- monoclinic InGa$_{3}$AlAs$_{2}$Sb$_{3}$ [Cm, monoclinic]: r2SCAN crystal density 5.243 g/cm3, nearest-neighbor distance averaged over all atoms 2.563 Å, cell parameter a 14.09 Å, unit cell dimension b 4.265 Å, c 10.47 Å, cell angle beta (conventional cell) 119.4 degrees
- orthorhombic Ti$_{2}$TaGe$_{2}$Si$_{4}$ [C222, orthorhombic]: PBEsol bulk modulus B$_{0}$ 160 GPa
- cristobalite-type GeO$_{2}$ [P4$_{1}$2$_{1}$2, tetragonal]: revM06 theoretical direct gap E$_{g}$,dir 7.638 eV [lab value: GeO2 (rutile, P42/mnm): band gap = 4.68 eV (10 K, optical absorption)]
- InAlGa2TeSe3 [Cm], +1.6% biaxial strain in the (100) plane: PET-MAD-S 1.6+D3(BJ) (machine-learned potential) (remark: without LO-TO splitting) top zone-centre optical mode 372 1/cm
- tetragonal ZrPd$_{8}$ [I4/mmm, tetragonal]: AM05 DOS within ~0.4 eV of E$_{F}$ 0.923 states/eV per atom
- hexagonal KBeAs [P-6m2, hexagonal]: MACE-MPA-0 (machine-learned potential) frequency of the lowest Γ-point optical mode (negative values denote imaginary frequencies) 99.94 1/cm
- trigonal B$_{5}$Al$_{3}$P$_{5}$As$_{3}$ [P3m1, trigonal]: GAM volume 15.5 Å^3/atom
- CsNaSeF6 [P312], -2% (0001) biaxial strain: DD-r2SCANH theoretical energy gap 8.63 eV
- Cu2InN [R-3m]: HSE06 theoretical energy gap 0.00 eV
- tetragonal MgCdHg$_{2}$Te$_{4}$ [P-42m, tetragonal]: PBEsol (remark: doubtful) lattice thermal conductivity in the c direction at 300 K 1.172 W m⁻¹ K⁻¹
- cubic YLaPdCu [F-43m, cubic]: WC DOS within ~0.2 eV of E$_{F}$ 0.777 states/eV per atom, mean carrier speed at the Fermi energy 4.283 10⁵ m/s
- Ag2GeTe2S [Cmc21]: HSE06 theoretical direct gap E$_{g}$,dir 0.907 eV